Simulation summary

monoclinic TiAg2Cu2Te4 (C2)
functional: PBEsol
V/N: 25.2 Å³ per atom

AlB2-type BaGa2 (P6/mmm)
functional: r²SCAN+rVV10
V/N: 28.4 Å³ per atom

monoclinic Pd3ZnIr4La4 (P2/m)
functional: r2SCAN
V/N: 19.3 Å³ per atom

LiYCu2P2 (P-3m1)
functional: r²SCAN+rVV10
V/N: 14.8 Å³ per atom

monoclinic RuTa (C2/c)
functional: PET-MAD-S 1.6 (machine-learned potential)
V/N: 15.9 Å³ per atom
expt.: RuTa (P4/mmm): volume = 15.96 Å³/atom (diffraction)

triclinic TiZrHf4S2Se10 (P1)
functional: r²SCAN+D3(BJ)
V/N: 24.2 Å³ per atom

monoclinic ordered AgInTe1.5Se0.5 (C2)
functional: PET-MAD-S 1.6+D3(BJ) (machine-learned potential)
V/N: 31.8 Å³ per atom

CoPdSb2 (P-3m1)
functional: r2SCAN
V/N: 18.4 Å³ per atom